DFT results

Within GGA-PBEsol, ordered Hf0.25Zr0.75 [P6_3/mmc, #194] is found to have a B0 of 103 GPa.
Within r²SCAN+rVV10, FeCo3Al2 [P-3m1] is found to have a B0 of 198 GPa.
Within r²SCAN+rVV10, Bi2Te4O11 [P2_1/c, #14] is found to have a B0 of 50 GPa.
Within r²SCAN+rVV10, Hg2Y4CaTe2 [Cmce, #64] is found to have a B0 of 60 GPa.
tricalcium uranate [R-3, #148] was studied in r²SCAN, where its B0 equals 103 GPa.
Within r²SCAN, V2MoMnB4 [Pmm2] is found to have a B0 of 268 GPa.
SbTe5 [P2/m, #10] was studied in r²SCAN+rVV10, where its B0 equals 44 GPa.
Cd4TeSeS2 [I-42m, #121] was studied in r²SCAN+rVV10, where its B0 equals 55 GPa.
Sn2Mn3Ge [P6/mmm, #191] was studied in r²SCAN, where its B0 equals 94 GPa.
Mn6Zn2CN [P4/mmm] was studied in r²SCAN, where its B0 equals 118 GPa.
WCdN2 [P6_3/mmc, #194] was studied in r²SCAN, where its B0 equals 197 GPa.
Al5Cu3Sc2 [Cmc2_1, #36] was studied in r²SCAN, where its B0 equals 105 GPa.
alumotantite (aluminum orthotantalate) was studied in r²SCAN+rVV10, where its B0 equals 266 GPa.
Within GGA-PBEsol, ScZr3 [Pm-3m] is found to have a B0 of 86 GPa.
Within r²SCAN, Ni6ZnSb [Fm-3m] is found to have a B0 of 191 GPa.
Al11La3 [Immm, #71] was studied in r²SCAN, where its B0 equals 74 GPa.
Within r²SCAN+U, copper sesquioxide [R-3c, #167] is found to have a B0 of 204 GPa.
Within r²SCAN+rVV10, zirconium tungstate [C2/c, #15] is found to have a B0 of 112 GPa. When ZrW2O8 (P213) is measured, the bulk modulus is 104.3 GPa (0 K, resonant ultrasound).
Within r²SCAN+U, Rb2NaCuF6 [Fm-3m] is found to have a B0 of 49 GPa.
Within r²SCAN+U, TiGe2O6 [C2/c, #15] is found to have a B0 of 96 GPa.
Within r²SCAN+rVV10, Sn2Sc2Sr2O [I4/mmm, #139] is found to have a B0 of 58 GPa.
AgYO2 [P6_3/mmc, #194] was studied in r²SCAN, where its B0 equals 116 GPa.
Within r²SCAN+rVV10, MgLaCa [P4/nmm, #129] is found to have a B0 of 25 GPa.
Ru3PdGa4 [Pmmm] was studied in r²SCAN+rVV10, where its B0 equals 217 GPa.